First-principles data

- B2NP (P-4m2): DSH calculated band gap 2.2 eV
- ordered Zr0.5Ti0.5N (P-3m1): HSE06 volume 11 Å³/atom
- BaAl2TiO6 (R-3): r2SCAN (remark: without LO-TO splitting) top optical phonon 674 cm-1
- Sn2Se3 (C2/m): HSE06+D3(BJ) calculated band gap 0.0 eV
- ordered Cs0.4Li0.6At (C2/m), (100)-plane biaxial strain: +1.2%: HSE06 calculated band gap 3.7 eV
- ordered In0.5Al0.5P0.75As0.25 (P-4m2), at the lattice parameters of In2Ga2P3As: r2SCAN (remark: without LO-TO splitting) top optical phonon 424 cm-1
- CdPbSe2 (Pmc2_1): PBEsol (remark: without LO-TO splitting) top optical phonon 190 cm-1
- W (P6/mmm): N12-SX density of states within about 0.2 eV of the Fermi level 0.868 states/eV per atom, mean Fermi velocity 5.368 10⁵ m/s
- Lu2Pt2Al (Immm): r2SCAN density of states within about 0.2 eV of the Fermi level 0.550 states/eV per atom
- Ag2AlBSe4 (I-4): mBEEF calculated band gap 1.9 eV
- C2H3AgClN (P2_1/m), P = 4.5 GPa: r2SCAN+D3(BJ) (remark: without LO-TO splitting) top optical phonon 3141 cm-1
- Ag2In2Se3S (Pm), +1% uniaxial strain along [010]: r2SCAN density of states within about 0.2 eV of the Fermi level 0.039 states/eV per atom, energy relative to the unstrained cell 0.308 meV/atom, uniaxial stress, positive in tension 0.372 GPa
- ordered Zr0.5Ti0.5O2 (C2): DD-PBE0 calculated smallest direct gap 4.904 eV; vs measured: Zr0.5Ti0.5O2 (alloy, Pbcn): band gap = 3.65 eV (diffuse reflectance at room temperature)
- CuInAg (P2_1/m): r2SCAN+SOC density of states within about 0.2 eV of the Fermi level 0.232 states/eV per atom
- Cu2ZnSnSe3S (Cm), at the lattice parameters of Cu2CdSnSe3S: PET-OMat-S (machine-learned potential) (remark: without LO-TO splitting) top optical phonon 263 cm-1
- Sr2LaAgF8 (I4/mmm): PBEsol static permittivity 9
- ordered YFe2Si1.5Ge0.5 (Amm2): r2SCAN volume 15 Å³/atom
- wurtzite CdSe (P6_3mc), [1-100] axis strained uniaxially by -1%: M05-2X calculated smallest direct gap 3.812 eV; vs measured: unstrained CdSe (P63mc): band gap = 1.7 eV (bulk)
- MgScB4 (Pmma), 2/2 superlattice: LDA density of states within about 0.4 eV of the Fermi level 0.187 states/eV per atom
- RuCd2 (I4/mcm): PET-OMat-S (machine-learned potential) elastic constant C44 24.40 GPa, highest zone-centre vibration of the computed cell 254.5 cm⁻¹, Poisson's ratio (Hill average) 0.369
- SrMg4Sc (F-43m), [110] axis strained uniaxially by +0.8%: WC density of states within about 0.2 eV of the Fermi level 0.862 states/eV per atom, energy relative to the unstrained cell 0.332 meV/atom, uniaxial stress, positive in tension 0.456 GPa
- HfZr2N3 (P-6m2): PBEsol calculated band gap 0.0 eV
- HfPdCuSi2 (I-4m2): r2SCAN (remark: without LO-TO splitting) top optical phonon 545 cm-1
- SrMgZn (P4/nmm): PET-OMat-S (machine-learned potential) lowest optical phonon at the zone centre (negative if imaginary) 68.38 cm⁻¹